SevenNet-0 (machine-learned potential) predicts that YGeBi(0 0 1) [Cmcm] (slab thickness = 10.4 Å) has a γ_surf of 0.44 J/m^2.
HSE predicts that a neutral Pd-on-Rh antisite (next to 2 Pd and 10 Rh) in Rh8Pd [I4/mmm] (27-atom cell) has a DOS near E_F (about ±0.4 eV) of 1.044 states/eV per atom.
r²SCAN predicts that neutral interstitial F in Rb2NaRhBr6 [P-3m1] (periodic cell with 30 atoms) has a largest atomic shift in the host crystal of 1.552 Å.
r²SCAN gives L10 FeNi [P4/mmm] a volume of 11.2 Å^3/atom. As measured, FeNi (P4/mmm) has a volume of 11.49 Å³/atom (diffraction).
GGA-PBEsol predicts that a neutral Ni-on-Mg antisite in MgNi3B [Pm-3m] (periodic cell with 35 atoms) (remark: doubtful: the average over energy may be far from the value at the Fermi level itself, and can even change the other way) has a DOS near E_F (about ±0.4 eV) of 0.657 states/eV per atom.
rev-vdW-DF2 predicts that a B-on-Te substitution in Hf3Te2 [I4/mmm] (doped with 10% boron) has a DOS near E_F (about ±0.4 eV) of 0.627 states/eV per atom.
r2SCAN+SOC gives ScZrIrAg(1 1 0) [F-43m] (slab thickness = 4.7 Å) a γ_surf of 1.31 J/m^2.
GGA-PBEsol predicts that a Sb-on-Ti substitution (site 2 of 2) in Ni3Ti-type TiPd3 (1 out of 12) has a DOS near E_F (about ±0.4 eV) of 0.441 states/eV per atom.
GGA-PBEsol predicts that Cu2HgSiS4 [I-42m] has a θ_D from elastic constants of 299.9 K.
r²SCAN predicts that TiTaMo3 [Fmm2] has a DOS near E_F (about ±0.2 eV) of 0.882 states/eV per atom.
DFT-LDA predicts that Ti3MoCo2Si3 [Amm2] has a DOS near E_F (about ±0.2 eV) of 0.587 states/eV per atom.
r²SCAN predicts that RbTlZn2Sb2 [P-3m1] has an a-axis length of 4.529 Å and a unit-cell edge length c of 10.67 Å.
SG4 predicts that the (001) surface of La2Au [Pnma] (9.4 Å film) has a DOS near E_F (about ±0.2 eV) of 1.321 states/eV per atom.
HSE predicts that Ba2Ta15O32 [R-3] has a DOS near E_F (about ±0.4 eV) of 0.122 states/eV per atom.
DSH predicts that Be2CdHgTe4 [I-4] has a calculated widest gap in the density of states around E_F of 2.232 eV and a calculated electronic gap between occupied and empty levels of 2.232 eV.
HSE predicts that BaMn2Al9 [P6/mmm] (remark: doubtful) has an elastic modulus C44 of 59.43 GPa and a Poisson's ratio (Voigt–Reuss–Hill average) of 0.186.